DFT results

iodargyrite (silver(I) iodide); DFT-PBEsol; volume: 33.7 Å^3/atom [measured: volume 34.03 Å³/atom (diffraction)]
defect chalcopyrite cadmium thiogallate in I-4, on the r2SCAN structure; QSGW; calculated minimum vertical gap between the valence and conduction bands: 4.23 eV [measured: smallest direct gap 3.25 eV (thiogallate, 300 K, forbidden transition, optical)]
orthorhombic BaSn$_{2}$S$_{5}$ in Pccn; DFT-r2SCAN; volume: 26.2 Å^3/atom [measured: volume 25.21 Å³/atom (293 K, diffraction)]
InSb2S4Cl in C2/m; B3LYP; cell parameter a: 21.524 Å; lattice constant b: 3.917 Å; c-axis lattice parameter: 12.801 Å; crystallographic angle β: 121.63 deg [measured: a = 19.877, b = 3.852, c = 11.484 Å (293 K, X-ray diffraction, on the paper's own axes)]
B1 lithium chloride, on the r2SCAN+D4 structure; DFT-r2SCAN (remark: of the electrons alone, at long wavelengths); RI: 1.69; optical anisotropy Δn: 0.000 [measured: refractive index 1.662 (NaCl type, at 589 nm, 291 K)]
tetragonal K$_{3}$NaSn$_{3}$Se$_{8}$ in P4/nbm; MS2; formation energy: -0.83 eV atom⁻¹
Ba3Zr2S7 in P42/mnm, on the r2SCAN+rVV10 structure; HSE06 with spin-orbit coupling; calculated band gap: 1.57 eV [measured: band gap 1.28 eV (single crystal, 295 K, photoluminescence peak)]
monoclinic chromium monosulfide; HSE06+D3 (remark: D3 may have made this false); Cr spin moment: 3.34 Bohr magnetons [measured: ordered moment 3.4 μB (for Cr, 77 K)]
rhombohedral antimony; vdW-DF-cx; polycrystalline shear modulus G: 30.0 GPa; effective isotropic Young modulus Y: 73.2 GPa; isotropic Poisson ratio ν: 0.218; second-order elastic constant C$_{11}$: 102 GPa; second-order elastic constant C$_{12}$: 24.3 GPa; second-order elastic constant C$_{13}$: 26.5 GPa [measured: shear modulus 19.61 GPa (polycrystal, 298 K), Young's modulus 78 GPa (293 K), Poisson's ratio 0.33 (293 K), C11 101 GPa (α-As type), C12 34.5 GPa (single crystal, 295 K), C13 29.2 GPa (single crystal, 295 K)]
chalcopyrite copper aluminum sulfide; optB88-vdW; formation energy: -0.94 eV atom⁻¹
AgPd(IO3)3 in P-1, on the r2SCAN structure; G₀W₀@r2SCAN; calculated minimum vertical gap between the valence and conduction bands: 3.55 eV
B33 ZrNi; BEEF-vdW; formation energy: -0.47 eV atom⁻¹ [measured: formation enthalpy -101 kJ/mol (give or take 0.016, by direct synthesis calorimetry)]